1. layered perovskite O$_{4}$RuSr$_{2}$: PBEsol volume 13.3 Å³/atom; vs measured: volume = 13.63 Å³/atom (295 K, diffraction)
2. AlIn2GaAs4 [P-42m]: PET-MAD-S 1.6 (machine-learned potential) volume 25.5 Å³/atom
3. Cd$_{2}$Cs$_{2}$Po$_{2}$S [C2/m]: PBEsol volume 38.0 Å³/atom
4. OSe$_{4}$Te [C2]: LDA volume 23.6 Å³/atom
5. KSbSr [P6$_{3}$/mmc]: PBEsol volume 34.0 Å³/atom
6. GeSn$_{2}$Te$_{4}$ [C2/m]: PET-OMAD-S (machine-learned potential) volume 29.7 Å³/atom
7. Ga$_{3}$Y [R-3m]: r2SCAN volume 19.1 Å³/atom
8. Br$_{6}$IrLi$_{2}$ [P-31m]: SCAN+rVV10 volume 24.5 Å³/atom